Computed values

We ran DFT-HSE06 on BaSrHfS4 (space group No. 65) and found that its lattice constant a is 6.966 angstrom, its length of lattice vector b is 15.41 angstrom, its lattice parameter c is 6.967 angstrom, its mass density is 4.724 g/cm3, its mean NN distance is 2.632 angstrom and its average bond length from Ba to its 9 closest atoms is 3.365 angstrom. When a substitutional Sb impurity at the Sn site in Ba5In2Sn (space group No. 69) (1 in 4) is calculated with DFT-r2SCAN, the lattice constant a is 12.72 angstrom, the length of lattice vector b is 12.72 angstrom, the lattice parameter c is 17.46 angstrom, the mean dopant–neighbour distance over the 8 closest atoms is 3.749 angstrom and the volume change per atom is -0.685 %. When a substitutional In impurity at the Ga site (next to 2 As and 2 P) in Ga2Al4P3As3 (space group No. 25) (1 in 4) is calculated with DFT-r2SCAN, the lattice constant a is 3.971 angstrom, the length of lattice vector b is 3.967 angstrom, the lattice parameter c is 16.79 angstrom, the mean dopant–neighbour distance over the 4 closest atoms is 2.560 angstrom and the volume change per atom is 1.914 %. We ran DFT-r2SCAN on a substitutional N impurity at the O site (next to 2 Ru) in RuWO5 (space group No. 51) (1 in 20) and found that its lattice constant a is 6.909 angstrom, its length of lattice vector b is 3.729 angstrom, its lattice parameter c is 6.199 angstrom, its mean dopant–neighbour distance over the 2 closest atoms is 1.794 angstrom and its volume change per atom is 0.333 %. When Rb2NiBr4Cl2 (space group I4/mmm) is calculated with DFT-r2SCAN, the lattice constant a is 7.148 angstrom and the lattice parameter c is 10.34 angstrom. When V substituting for Nb in NbNi9Cu2 (space group P4/mmm) (1 in 4) is calculated with DFT-r2SCAN, the lattice constant a is 3.551 angstrom, the lattice parameter c is 10.53 angstrom, the mean dopant–neighbour distance over the 12 closest atoms is 2.487 angstrom and the volume change per atom is -0.908 %. When Zn3STe2 (space group C222) is calculated with DFT-HSE06, the lattice constant a is 4.245 angstrom, the length of lattice vector b is 7.023 angstrom and the lattice parameter c is 9.374 angstrom. When SrGaBi (space group No. 62) is calculated with DFT-r2SCAN, the lattice constant a is 8.496 angstrom, the length of lattice vector b is 4.897 angstrom and the lattice parameter c is 9.333 angstrom. We ran DFT-r2SCAN on Be substituting for Pt in L10 CoPt (space group P4/mmm) (1 in 16) and found that its lattice constant a is 2.654 angstrom, its lattice parameter c is 3.750 angstrom, its mean dopant–neighbour distance over the 12 closest atoms is 2.598 angstrom and its volume change per atom is -1.032 %. When a substitutional Br impurity at the I site (site 3 of 3) in NbOI3 (space group No. 5) (16.7% Br) is calculated with r2SCAN+rVV10, the lattice constant a is 14.32 angstrom, the length of lattice vector b is 3.926 angstrom, the lattice parameter c is 12.37 angstrom, the mean nearest-neighbor distance d_NN of the dopant site is 2.458 angstrom and the volume change per atom is -2.637 %. When a substitutional Pd impurity at the Cu site in Ti3Co2Cu3 (space group No. 189) (1 in 9) is calculated with DFT-r2SCAN, the lattice constant a is 6.572 angstrom, the lattice parameter c is 2.844 angstrom, the mean dopant–neighbour distance over the 12 closest atoms is 2.740 angstrom and the volume change per atom is 0.586 %. We ran DFT-r2SCAN on a substitutional Mo impurity at the Ta site (site 1 of 2) in ordered Ta0.375Nb0.625N (space group No. 187) (11.1% Mo) and found that its lattice constant a is 2.958 angstrom, its lattice parameter c is 22.40 angstrom, its mean dopant–neighbour distance over the 6 closest atoms is 2.201 angstrom and its volume change per atom is -0.207 %. When a substitutional Mo impurity at the Nb site (site 2 of 4) in TaNb7As3P5 (space group No. 5) (1 in 14) is calculated with DFT-r2SCAN, the lattice constant a is 10.66 angstrom, the length of lattice vector b is 11.52 angstrom, the lattice parameter c is 4.779 angstrom, the mean dopant–neighbour distance over the 6 closest atoms is 2.539 angstrom and the volume change per atom is -0.639 %. We ran DFT-r2SCAN on SrOsO3 (space group No. 12) and found that its lattice constant a is 12.92 angstrom, its length of lattice vector b is 5.749 angstrom, its lattice parameter c is 4.234 angstrom, its mass density is 7.073 g/cm3, its mean NN distance is 2.033 angstrom and its cell angle beta (conventional cell) is 103.3 degrees. When Se substituting for S (next to 3 Bi) in Ge2Bi2S2Te3 (space group R3m) (1 in 8) is calculated with r2SCAN+rVV10, the lattice constant a is 4.130 angstrom, the lattice parameter c is 52.02 angstrom, the mean dopant–neighbour distance over the 3 closest atoms is 2.835 angstrom and the volume change per atom is 0.627 %. When a substitutional Pd impurity at the Zn site in ZnV2O6 (space group No. 5) (1 in 4) is calculated with DFT-PBEsol (remark: doubtful: this method may have relaxed the cell to another structure than the given one), the lattice constant a is 9.795 angstrom, the length of lattice vector b is 3.580 angstrom, the lattice parameter c is 6.792 angstrom, the mean dopant–neighbour distance over the 4 closest atoms is 1.967 angstrom and the volume change per atom is -1.827 %. We ran DFT-r2SCAN on Ca3Pt8In (space group No. 8) and found that its lattice constant a is 9.333 angstrom, its length of lattice vector b is 5.387 angstrom and its lattice parameter c is 9.343 angstrom. We ran DFT-r2SCAN on Mo3Rh (space group No. 223) and found that its lattice constant a is 4.961 angstrom, its mass density is 10.63 g/cm3, its mean NN distance is 2.554 angstrom and its average bond length from Rh to its 12 closest atoms is 2.773 angstrom. When a substitutional Co impurity at the Al site in B2 PdAl (1 in 16) is calculated with DFT-r2SCAN, the lattice constant a is 3.049 angstrom, the mean dopant–neighbour distance over the 8 closest atoms is 2.674 angstrom and the volume change per atom is -0.222 %. When a substitutional Br impurity at the Se site in MgCd5SeTe5 (space group No. 6) (1 in 4) is calculated with DFT-r2SCAN, the lattice constant a is 7.938 angstrom, the length of lattice vector b is 4.619 angstrom, the lattice parameter c is 11.24 angstrom, the mean dopant–neighbour distance over the 4 closest atoms is 2.967 angstrom and the volume change per atom is 1.494 %. We ran DFT-r2SCAN on a substitutional Hf impurity at the Ti site in TiV5Sn2 (space group No. 115) (1 in 4) and found that its lattice constant a is 5.045 angstrom, its lattice parameter c is 4.911 angstrom, its mean dopant–neighbour distance over the 2 closest atoms is 2.557 angstrom and its volume change per atom is 1.077 %. When a substitutional Bi impurity at the Se site (site 3 of 3) in Pb4SnS2Se3 (space group No. 160) (1 in 12) is calculated with DFT-r2SCAN, the lattice constant a is 4.294 angstrom, the lattice parameter c is 52.98 angstrom, the mean dopant–neighbour distance over the 6 closest atoms is 3.116 angstrom and the volume change per atom is 1.151 %. We ran DFT-r2SCAN on YCuSi (space group No. 194) and found that its lattice constant a is 4.096 angstrom and its lattice parameter c is 7.685 angstrom. Experiment gives it a = 4.147, c = 7.448 Å (diffraction). When a substitutional Sb impurity at the S site (next to 3 Mo) in TaMoSSe3 (space group No. 156) (1 in 6) is calculated with r2SCAN+D3(BJ), the lattice constant a is 3.362 angstrom, the lattice parameter c is 25.57 angstrom, the mean dopant–neighbour distance over the 3 closest atoms is 2.743 angstrom and the volume change per atom is 1.139 %.